DFT results

## (100) MnSr2O3Cl surface [P4/nmm, No. 129], 7.7 Å film
DFT (r2SCAN) results
maximum site-projected spin moment: 3.418 μB

## (100) VUC2 surface [Pnma, No. 62], 13.8 Å film
DFT-PBEsol results
average nearest-neighbor distance: 2.086 Å
film thickness measured between the outermost atomic centers: 12.71 Å
shortest interatomic distance d_min: 1.895 Å

## Na2Cu2CrTe4 [C2/m], (010) surface, 5.9 Å film
hybrid DFT (HSE06) results
remark: doubtful
E_vac − E_CBM: 4.65 eV

## GaTi2C [R3m, No. 160], Al at the Ga position, 25% Al
DFT (LDA) results
N(E) within ~0.4 eV of EF: 0.440 states/eV per atom

## Fe2Pt3Ni3 [Pmmm]
DFT (r2SCAN) results
N(E) within ~0.4 eV of EF: 0.617 states/eV per atom
spin polarization near the Fermi level: -58.75 %
maximum site-projected spin moment: 3.434 μB

## AgNi2La2 [P4/mbm, No. 127]
DFT-PBEsol results
C33: 112.9 GPa
C44: 28.39 GPa
Poisson's ratio (Voigt–Reuss–Hill average): 0.362
speed of sound (longitudinal, polycrystalline): 3.557 km s⁻¹
transverse acoustic velocity vT in polycrystalline form: 1.654 km s⁻¹
Debye temperature from elastic constants: 201.9 K

## (111) In2Zr6N surface [Fm-3m, No. 225], 20.6 Å film
r²SCAN+SOC results
remark: doubtful: it includes the strain energy of another functional's geometry
surface energy γ: 1.66 J/m²

## Bi2Hf4AsP [P-3m1, No. 164], neutral missing Hf atom (next to 3 P), 32-atom cell
LAK results
N(E) within ~0.4 eV of EF: 0.414 states/eV per atom

## NbIr [P4/mmm], (101) surface, 9.1 Å film
hybrid DFT (HSE06) results
remark: doubtful: the cells may differ in a second way, such as a distortion that only some of them made, so their differences needn't come from the stated change
N(E) within ~0.2 eV of EF: 0.659 states/eV per atom

## GaHf4C2Se [P-6m2, No. 187], Si at the Ga position, 1 in 4
DFT (r2SCAN) results
lattice constant a: 3.356 Å
c: 13.08 Å
doped-site bond distance d_avg, averaged over the 6 nearest neighbours: 2.895 Å
ΔV_atom/V_atom: -0.637 %

## WZrBaN4 [P21/m, No. 11]
hybrid DFT (HSE06) results
volume per atom: 17.0 Å^3/atom

## InCuTiMg, (110)-oriented film, about 11 Å thick, with Al for the outermost In
DFT (r2SCAN) results
computed band gap: 0.00 eV

## Nb2BaO6 [Pbam, No. 55]
hybrid DFT (HSE06) results
computed maximum bandgap in the neighbourhood of the Fermi energy: 4.139 eV
computed E_LUMO − E_HOMO: 4.139 eV
measured: Nb2BaO6 (C2221): band gap = 3.77 eV (powder, diffuse reflectance)

## Ni3PdMn [Cm, No. 8]
PBEsol+DMFT results
computed band gap: 0.00 eV

## (110) Al4Ni2RhIr surface [P4/mmm, No. 123], 10.4 Å film
DFT (r2SCAN) results
work function: 4.87 eV

## TaN [I41md]
DFT (LDA) results
computed band gap: 0.53 eV
measured: TaN (ε, hexagonal, P-62m): band gap = 0 eV (a metal, no gap)

## Cu3AgSr2Sb4 [P-4m2, No. 115], neutral missing Cu atom (5-fold site), 30-atom cell, from the pure elements
r²SCAN+SOC results
remark: doubtful: it includes the strain energy of another functional's geometry
E_form: 0.23 eV

## Zn2CaSr3 [P4/mmm, No. 123]
optB88-vdW results
N(E) within ~0.2 eV of EF: 0.678 states/eV per atom

## T′-CuLa2O4
HSE12 results
N(E) within ~0.4 eV of EF: 0.087 states/eV per atom

## (010) NiCoAs surface [Pnma, No. 62], 5.2 Å film
v2-sregTM results
work function: 4.71 eV

## (110) CdSbO2Cl surface [P21/m, No. 11], 13.2 Å film
DFT-PBEsol results
E_vac − E_CBM: 3.76 eV

## (100) Al5PSb4 surface [I-4, No. 82], 4.7 Å film
DFT (LDA) results
work function: 4.40 eV

## Ge7Si3C6 [Cm], P substituting for C (site 1 of 6), 16.7% P
DFT (r2SCAN) results
lattice constant a: 15.61 Å
b-axis lattice constant: 3.380 Å
c: 11.11 Å
doped-site bond distance d_avg, averaged over the 4 nearest neighbours: 2.421 Å
ΔV_atom/V_atom: 7.472 %

## BiSr2CsO5 [Immm, No. 71]
DFT (r2SCAN) results
volume per atom: 17.8 Å^3/atom